First-principles data

In [Cmcm, no. 63] by MS2 => V/N 25.5 Å^3/atom [measured: In (I4/mmm): volume = 26.02 Å³/atom (diffraction)]
Cd3ZnSeTe3 [R3m, no. 160] by PET-OMAD-S (machine-learned potential) => V/N 31.1 Å^3/atom
Sc6As3Te2Se [C2/m, no. 12] by DFT-PBEsol => bulk modulus 83 GPa
SrAlSi [I41md] by DFT (r2SCAN) => E_form -0.43 eV/atom
Sr2ZnCdO2Se2 [Cm, no. 8], on the lattice of Sr2ZnCdO2Te2 by r²SCAN+D3(BJ) => mean high-frequency relative permittivity 4.637, directionally averaged long-wavelength refractive index 2.153
KRb2YI6 [R-3, no. 148] by hybrid DFT (HSE06) => V/N 50.2 Å^3/atom
ordered Ge0.5Sn0.5S [C2/m, no. 12] by PET-OMat-S (machine-learned potential) => frequency of the lowest Γ-point optical mode (negative values denote imaginary frequencies) -88.68 1/cm
SrCaTiPtO6 [I-4, no. 82] by DFT-PBEsol (remark: doubtful) => mean high-frequency relative permittivity 7.239, directionally averaged long-wavelength refractive index 2.691
TbAgTe2 [P-421m], at 1 GPa by HSEsol => largest atomic spin magnetic moment 6.024 μB
La2Ni3Ge [P-6m2, no. 187], +1% biaxial strain in the (0001) plane by DFT (r2SCAN) => unit-cell edge length a 4.157 Å, c 8.133 Å, ρ 7.184 g/cm^3, ⟨d_NN⟩ 2.637 Å, shortest La–X distance (X in the first shell) 3.112 Å, d_max from La to its first coordination shell 3.180 Å
W7Cu [C2/m] by DFT-PBEsol => bulk modulus 299 GPa
NiAs-type IrSb by DFT (LDA) (remark: without LO-TO splitting) => highest phonon wavenumber at q = 0 (without LO–TO splitting) 185 1/cm